Computed values

LDA run on LiAsCl6 in R-3 (remark: doubtful) finished: electron effective mass = 1.83 m_e
r2SCAN run on HfSiC2 in R3m, +2% uniaxial strain along [0001] (remark: doubtful) finished: hole effective mass (harmonic mean over directions) = 1.131 m_e
PBEsol run on PtBi in P6_3/mmc, on the lattice of PtSn (remark: doubtful) finished: Fermi-surface average of vF = 8.848 10⁵ m/s
PET-OMAD-S (machine-learned potential) run on B2 RhAl in Pm-3m finished: formation energy from the elements = -1.1 eV atom⁻¹; vs expt.: formation enthalpy -212.7 kJ/mol (powder, direct synthesis calorimetry)
PBEsol run on SrI2 in Fm-3m finished: bulk modulus B0 = 25 GPa
PBEsol run on antiperovskite Sr3NSb, +2.4% biaxial strain in the (111) plane finished: unit-cell parameter a = 5.194 Å, D_calc = 4.727 g/cm^3, average nearest-neighbor distance = 2.804 Å, minimum distance from N to its nearest neighbors = 2.597 Å, maximum distance from N to its first-shell neighbors = 2.597 Å, (111) out-of-plane strain = -1.083 %; vs expt.: unstrained Sr3NSb (Pm-3m): a = 5.173 Å (Guinier powder XRD)
HSE06 run on InGaN2 in R-3m finished: computed VBM–CBM gap = 1.7 eV; vs expt.: In0.5Ga0.5N (alloy, wurtzite, P63mc): band gap 1.75 eV (film, 295 K, optical absorption)
PET-OMAD-S (machine-learned potential) run on TcSi in P2_13 (remark: without LO-TO splitting) finished: highest Γ-point phonon frequency = 441 1/cm
PBEsol run on wurtzite BP, at 3 GPa finished: volume per atom = 11 A^3/atom; vs expt.: BP (F-43m) at ambient pressure: volume 11.68 Å³/atom (diffraction)
PBEsol run on B2 AuZn in Pm-3m, +1.6% biaxial strain in the (001) plane (remark: doubtful) finished: energy difference ΔE with respect to the unstrained lattice = -0.152 meV atom⁻¹
PET-OMAD-S (machine-learned potential) run on ScP2 in P6/mmm finished: volume per atom = 16 A^3/atom
GW (G₀W₀@PBEsol) run on wurtzite SiC finished: computed VBM–CBM gap = 3.1 eV; vs expt.: band gap 3.33 eV (optical)
r2SCAN+rVV10 run on rock salt RbI in Fm-3m (remark: without LO-TO splitting) finished: highest Γ-point phonon frequency = 82 1/cm; vs expt.: RbI (Fm-3m): highest zone-centre phonon 76 cm⁻¹ (film, far-infrared transmission)
LAK run on MgZnSe2 in R3m finished: formation energy from the elements = -1.2 eV atom⁻¹
optB88-vdW run on PtAu in P4/mmm (remark: doubtful) finished: D(E) averaged from about 0.4 eV below to about 0.4 eV above EF = 0.800 states/eV per atom
r2SCAN run on Sr3La in Pm-3m (remark: doubtful: it includes the strain energy of another functional's geometry) finished: formation energy from the elements = 0.2 eV atom⁻¹
PBE+SOC run on CaAl2Si2 in P-3m1, on the lattice of SrAl2Si2 finished: D(E) averaged from about 0.2 eV below to about 0.2 eV above EF = 0.113 states/eV per atom
PBEsol run on zinc blende AlAs in F-43m, -1% uniaxial strain along [111] finished: hole effective mass (harmonic mean over directions) = 0.235 m_e, energy difference ΔE with respect to the unstrained lattice = 0.917 meV atom⁻¹, uniaxial stress σ (positive in tension) = -1.247 GPa
PBE run on LaAl2Ge2 in P-3m1, -1% uniaxial strain along [0001] finished: D(E) averaged from about 0.2 eV below to about 0.2 eV above EF = 0.348 states/eV per atom, energy difference ΔE with respect to the unstrained lattice = 0.558 meV atom⁻¹, uniaxial stress σ (positive in tension) = -0.844 GPa
PBE run on NbVIr6 in Fm-3m finished: volume per atom = 15 A^3/atom
PBEsol run on beta-Sn in I41/amd, +4.5% biaxial strain in the (001) plane (remark: without LO-TO splitting) finished: highest Γ-point phonon frequency = 99 1/cm; vs expt.: unstrained Sn (β-Sn, I41/amd): highest zone-centre phonon 132.5 cm⁻¹ (Γ5 mode, neutron scattering)
PBEsol run on LiScS2 in R-3m, at 2 GPa finished: frequency of the lowest Γ-point optical mode (negative values denote imaginary frequencies) = 213.5 1/cm, lattice thermal conductivity at 300 K, averaged over x, y and z = 7.160 W/m·K, κL (⊥ c, 300 K) = 9.126 W/m·K, c-axis phonon thermal conductivity κph at T = 300 K = 3.230 W/m·K, orientation-averaged phonon thermal conductivity at 300 K for isotopically pure material = 7.237 W/m·K
r2SCAN run on TiMo3 in P2/m finished: D(E) averaged from about 0.2 eV below to about 0.2 eV above EF = 0.776 states/eV per atom, Fermi-surface average of vF = 4.735 10⁵ m/s, G_VRH = 87.14 GPa, VRH Young's modulus = 231.8 GPa, Drude ħω_p (rms average over x, y and z) = 6.522 eV, orientation-averaged ρλ product = 7.357 10⁻¹⁶ Ω m²
PBEsol run on KAg3Cl4 in Pm-3m finished: volume per atom = 22 A^3/atom